Computed values

Within SOGGA, orthorhombic Ag2ZnF5(110) (space group #63) (film thickness 8.0 Å) is found to have a density of states within about 0.2 eV of the Fermi level of 0.666 states/eV per atom. triclinic Al5Ga3Ge4O20 (space group #1) was studied in HSE (remark: doubtful), where its onset of strong absorption (10 per μm) equals 6.593 eV. Within GGA-PBEsol, tetragonal Ti5Zn4Al(110) (space group #123) (film thickness 4.0 Å) is found to have a density of states within about 0.2 eV of the Fermi level of 0.843 states/eV per atom, a spin polarisation near the Fermi level of 15.18 % and a largest spin moment on one atom of 0.847 μB. Within HSE12s, a Co substitutional on Mn (site 2 of 3) in monoclinic Mn4CrO8 (space group #12) (1/8 substitution) (remark: not the ground state) is found to have a net spin moment of the cell of 34 μB and a largest spin moment on one atom of 4.399 μB. Within HSE, a Zr substitutional on Sc (next to 5 Cl and 1 Co) in rhombohedral Sc7CoCl12 (space group #148) (1/14 substitution) is found to have a lattice constant a of 13.34 Å, a lattice constant c of 9.201 Å, a mean distance from the doped site to its 6 nearest neighbours of 2.618 Å and a change in volume per atom of -0.397 %. Within HSE06+D3(BJ), TaMo3Se6Te2 (space group Cm) (remark: doubtful: it includes the strain energy of another functional's geometry) is found to have a formation energy of -0.6 eV/atom. Within HSE12s, orthorhombic Fe6PdNi5(010) (space group #65) (film thickness 10.6 Å) (remark: doubtful: the cells may be in different spin or electronic states, so their differences needn't come from the stated change) is found to have a magnetic moment of 2.0 μB/atom. Within GGA-PBEsol, hexagonal La2RhAs2(11-20) (space group #194) (film thickness 8.5 Å) is found to have a work function of 3.7 eV. Within Stillinger-Weber (force field), orthorhombic ordered Hg0.2Zn0.8Te (space group #44) (remark: without LO-TO splitting) is found to have a highest zone-center phonon of 275 cm-1. 3R-ScAgO2(11-20) (film thickness 6.4 Å) was studied in r2SCAN+D3(BJ), where its theoretical band gap equals 2.5 eV. Experimentally, bulk ScAgO2 (R-3m) has an optical gap of 3.8 eV (powder, diffuse reflectance). Hf substituting for Ti in Ti6Rh7Al16 (space group Fm-3m) (1 in 6) was studied in r2SCAN-L, where its substitution energy equals -0.2 eV. Within GGA-PBEsol, tetragonal TiTa2Ru5Al2(110) (space group #123) (film thickness 8.7 Å) is found to have a work function of 4.7 eV. Within HSE03, a neutral Mo-on-vanadium antisite defect in monoclinic VMo4Ge3 (space group #15) (cell size N_atoms = 32) is found to have a density of states within about 0.4 eV of the Fermi level of 0.481 states/eV per atom. Cr substituting for Nb in TaNbMo6 (space group P4/mmm) (1 in 4) was studied in mBEEF, where its density of states within about 0.4 eV of the Fermi level equals 0.509 states/eV per atom. Within r²SCAN, monoclinic Ca2N2I(010) (space group #15) (film thickness 6.1 Å) is found to have a surface energy of 0.5 J/m2. Within GGA-PBEsol, the (10-11) surface of Co2PdNi2 (space group R-3m) (4.4 Å film) is found to have a work function of 4.8 eV.